DFT results

[optPBE-vdW] HgB2C8N8 [P-3m1, trigonal]: cell volume per atom = 17 Å³ per atom
[HSE06] corundum V2O3 [R-3c] (remark: doubtful: it relaxed to a cell whose proportions differ from the given one's by over 8%): cell volume per atom = 10 Å³ per atom [measured: volume 9.91 Å³/atom (diffraction)]
[r²SCAN] InAl7N5AsP2 [Pm, monoclinic]: cell volume per atom = 15 Å³ per atom
[BEEF-vdW] Mn3CoSn8 [P422, tetragonal] (remark: doubtful): cell volume per atom = 21 Å³ per atom
[r²SCAN] AlZrSiN [P63mc, hexagonal]: cell volume per atom = 14 Å³ per atom
[PBEsol] HgZn7S7Se [P3m1, trigonal]: cell volume per atom = 20 Å³ per atom
[r²SCAN] Ca6SeS5 [P-62m, hexagonal]: cell volume per atom = 24 Å³ per atom
[r2SCAN+rVV10] TaAu2 [I4/mmm, tetragonal]: cell volume per atom = 17 Å³ per atom